Crystal & Space group & Method & Result & measured \\
\hline
AgGaTe2 & I-42d & r2SCAN+rVV10 & lattice parameter along the a axis 6.327 Å; c lattice constant 12.050 Å & a = 6.3 Å (chalcopyrite, 300 K) \\
Na3WO4Cl & P4/nmm & HSE06+D3 & lattice parameter along the a axis 7.386 Å; c lattice constant 5.248 Å & a = 7.518, c = 5.36 Å (293 K, diffraction) \\
pyrite-type MnTe2 & Pa-3 & revPBE & lattice parameter along the a axis 6.921 Å & a = 6.95 Å (C2 (pyrite type), diffraction) \\
cubic ZrO2 & Fm-3m & rev-vdW-DF2 & lattice parameter along the a axis 5.095 Å & a = 5.08 Å (fluorite) \\